DFT results

formula; space group; case; method; volume per atom [A^3/atom]; measured
epsilon-triiron nitride; -; -; MACE-MPA-0 (machine-learned potential); 10.2; volume = 10.58 Å³/atom (diffraction)
B1 Nb2 Si1; P6_3/mmc; -; r2SCAN; 14.5; -
C1 P1 Y10; R-3m; 1 + 1 superlattice; SevenNet-0 (machine-learned potential); 28.9; -
Fe3 Ge1; Pm-3n; -; HSE06; 12.8; Fe3 Ge1 (P63/mmc): volume = 12.21 Å³/atom (diffraction)
Au1 Ba1 Cd1 Mg2; I4mm; -; HSEsol+SOC; 26.6; -
Co1 Mo1 Ni2; P4/mmm; -; PET-OMat-S (machine-learned potential); 11.8; -
Ag4 Pd1; Immm; -; PET-OMAD-S (machine-learned potential); 16.1; -
Cu3 Fe1 S2 Se2; Cmm2; 1 + 1 superlattice; PBEsol; 19.1; -
Sr2SiGeO6; P4/mmm; 1 + 1 superlattice; SevenNet-l3i5 (machine-learned potential); 10.8; -
D0a TiCu3; -; -; PBEsol; 12.5; -
Al3 Pt3 Ti2; R-3m; 2 + 2 superlattice; PBEsol; 15.0; -
S3 Ta1 Te1; Ama2; -; PET-MAD-S 1.6 (machine-learned potential); 27.7; -
Mn1 V2 Zr1; P4/mmm; -; PBEsol; 14.4; -
B1 Cu1 Hg2 S2 Se2; C2; 1 + 1 superlattice; mBEEF; 21.1; -
Cu3 Ga2 Hf2 Ni1; P3m1; -; PBEsol; 14.6; -
Ni3Si (trinickel silicide); Pm-3m; -; MACE-MPA-0 (machine-learned potential); 10.8; -
Mg1 Ni4 Zr1; F-43m; -; PBEsol; 13.0; -
Cu2AlGaO4; P2/m; 1 + 1 superlattice; SevenNet-l3i5 (machine-learned potential); 10.8; -
Ag1 Au1 In4; P-6m2; 1 + 1 superlattice; optB88-vdW; 24.1; -
Bi2 Nb1 Ta1 Ti2; P4mm; 1 + 1 superlattice; r2SCAN; 19.7; -
C3 Hf2 Y1; P-3m1; -; r2SCAN; 13.6; -
Pb1 Pt2 Y1; P6_3/mmc; -; r2SCAN; 21.1; -
B1 C1 Ru1; P2_1/m; 2 + 2 superlattice; r2SCAN; 8.9; -
Bi1 In1 Se1 Te1; R3m; 1 + 1 superlattice; LDA; 28.5; -